{"formula": "β-KBiS₂", "case": "neutral Bi-on-S antisite (Bi(S)), 28-atom cell, μi = μi(pure element)", "xc": "MACE-MPA-0 (machine-learned potential)", "energy of formation [eV]": 2.25}
{"formula": "MoSTe", "sg": "Cm", "case": "sheet, 1 layer", "xc": "HSE06@PBE", "VBM depth below vacuum [eV]": 5.21}
{"formula": "ZnCdV₂O₇", "sg": "C2", "xc": "HSEsol", "calculated energy gap [eV]": 3.76}
{"formula": "Ga₃AlP₃As", "sg": "P3m1", "case": "neutral vacancy on the Al sublattice (V(Al)), cell size N_atoms = 32", "xc": "r2SCAN meta-GGA", "remark": "doubtful: the moment doesn't fit the electron count, so bands are partly filled on this k-mesh", "calculated widest gap in the density of states around EF [eV]": 0.910, "calculated gap between the highest occupied and lowest unoccupied levels [eV]": 0.000}
{"formula": "PbGeO₂", "sg": "Pc", "xc": "rev-vdW-DF2", "hole conductivity effective mass (directional harmonic mean) [mₑ]": 1.546}
{"formula": "ordered Sn₀.₅Ge₀.₅Se₂", "sg": "P2/m", "case": "2D form, 1L nanosheet", "xc": "revPBE+D3(BJ)", "calculated energy gap [eV]": 0.29}
{"formula": "(010)-oriented InTe surface", "sg": "C2/m", "case": "slab thickness = 4.4 Å", "xc": "HSE06 hybrid DFT", "VBM depth below vacuum [eV]": 5.43}
{"formula": "In₂SiGeO₇", "sg": "Cm", "xc": "SevenNet-l3i5+D3(BJ) (machine-learned potential)", "GH [GPa]": 50.45, "isotropic Young's modulus in the Voigt–Reuss–Hill (VRH) scheme [GPa]": 133.9, "frequency of the highest optical mode at Γ in the computed cell [1/cm]": 1043, "mixing energy relative to In₂Si₂O₇ and In₂Ge₂O₇ in the C2/m structure [meV per atom]": 3.190, "Hill-averaged Poisson ratio": 0.327, "isotropic aggregate VP [km/s]": 6.107}
{"formula": "Cd₃ZnTeSe₃", "sg": "Amm2", "xc": "r2SCAN meta-GGA", "mass per unit volume [g/cm3]": 5.534, "average nearest-neighbour interatomic distance [angstrom]": 2.581, "lattice parameter a [angstrom]": 4.341, "unit cell dimension b [angstrom]": 8.641, "c [angstrom]": 12.27, "average distance between Te and its 4 nearest neighbours [angstrom]": 2.729}
{"formula": "Hf2Ta3C5", "sg": "Immm", "case": "(010) surface, 6.8 Å film", "xc": "DFT (PBE)", "remark": "doubtful: it includes the strain energy of another functional's geometry", "surface formation energy [J/m^2]": 1.60}
{"formula": "TaGeSi", "sg": "P3₂12", "xc": "DFT (PBE)", "mean density of states in a window of roughly ±0.4 eV centred on EF [states/eV per atom]": 0.320}
{"formula": "fluorite-type NiSi₂", "measured": "volume = 13.17 Å³/atom (diffraction)", "xc": "SevenNet-0 (machine-learned potential)", "V/N [Å³/atom]": 13.4}
{"formula": "ZrTiSi4", "sg": "F222", "case": "(110) surface, 4.3 Å film", "xc": "DFT (PBE)", "surface formation energy [J/m^2]": 1.74}
{"formula": "ordered GaSe₀.₅S₀.₅", "sg": "R3m", "case": "2D form, 2 ML", "xc": "PBEsol+D3(BJ)", "remark": "doubtful", "electron affinity [eV]": 3.97}
{"formula": "(010)-oriented ordered Hf₀.₅Zr₀.₅O₂ surface", "sg": "P2₁/m", "case": "slab thickness = 7.2 Å", "xc": "DFT-LDA", "electron affinity [eV]": 2.81}
{"formula": "(010)-oriented PtPdTe₄ surface", "sg": "C2/m", "case": "slab thickness = 8.1 Å", "xc": "DFT (PBEsol)", "surface formation energy [J/m^2]": 0.82}